Calculated properties

With hybrid DFT (HSE06), we obtain for Ag2SnSe2S (Cmc2_1, orthorhombic) a calculated smallest direct gap of 0.88 eV.
Calculations on PdSe2 (C2/c, monoclinic) with HSEsol yield a calculated smallest direct gap of 0.75 eV, a volumetric mass density of 7.26 g/cc and a signed distance to the hull of all other phases (positive above) of 8 meV per atom. When PdSe2 (distorted pyrite-type orthorhombic, Pbca) is measured, the density is 6.77 g/cm³.
Calculations on CaRe2O8 (P-3m1, trigonal) with hybrid DFT (HSE06) yield a calculated smallest direct gap of 5.50 eV.
Calculations on K3BiAs6Se12 (P-3, trigonal) with hybrid DFT (HSE06) yield a calculated smallest direct gap of 2.15 eV and a calculated band gap with SOC of 1.88 eV.
With hybrid DFT (HSE06), we obtain for Bi2O2S (Pnnm, orthorhombic) a calculated smallest direct gap of 2.03 eV and a calculated band gap with SOC of 1.26 eV.
With hybrid DFT (HSE06), we obtain for K2AuSb (Cmcm, orthorhombic) a calculated smallest direct gap of 1.59 eV and a calculated band gap with SOC of 1.38 eV.
With HSEsol, we obtain for ordered In0.2Al0.8Sb (Imm2, orthorhombic) a calculated smallest direct gap of 1.60 eV, a volumetric mass density of 4.65 g/cc and a signed distance to the hull of all other phases (positive above) of 3 meV per atom.
Calculations on SrSiN2 (P2_1/c, monoclinic) with hybrid DFT (HSE06) yield a calculated smallest direct gap of 4.37 eV, a volumetric mass density of 4.34 g/cc and a signed distance to the hull of all other phases (positive above) of -86 meV per atom. When SrSiN2 (P21/c) is measured, the optical gap is 4.2 eV (roughly, at an unstated temperature).
With r2SCANh, we obtain for ordered Ga0.75Al0.25N (Cm, monoclinic) a calculated smallest direct gap of 3.68 eV, a calculated band gap with SOC of 3.68 eV, a volumetric mass density of 5.49 g/cc and a signed distance to the hull of all other phases (positive above) of 4 meV per atom. In experiments on Ga0.75Al0.25N (alloy), the optical gap is 4.2 eV (film, nanostructure, 10 K, approximate absorption edge, waveguide layer in GaN quantum dot heterostructure, photoluminescence excitation). In experiments on Ga0.75Al0.25N (alloy, P63mc), the band gap is 3.95 eV (film, 106 nm, 300 K, spectroscopic ellipsometry).
Calculations on orthorhombic InVO4 with PBE0 yield a calculated smallest direct gap of 5.60 eV, a volumetric mass density of 4.67 g/cc and a signed distance to the hull of all other phases (positive above) of -28 meV per atom. As measured, InVO4 (phase not stated) has a density of 4.61 g/cm³ (crystalline phase).
Calculations on Ga2BiP (I-42d, tetragonal) with hybrid DFT (HSE06) yield a calculated smallest direct gap of 0.44 eV and a calculated band gap with SOC of 0.15 eV.
Calculations on NaCaBr3 (R-3, rhombohedral) with hybrid DFT (HSE06) yield a calculated smallest direct gap of 5.86 eV.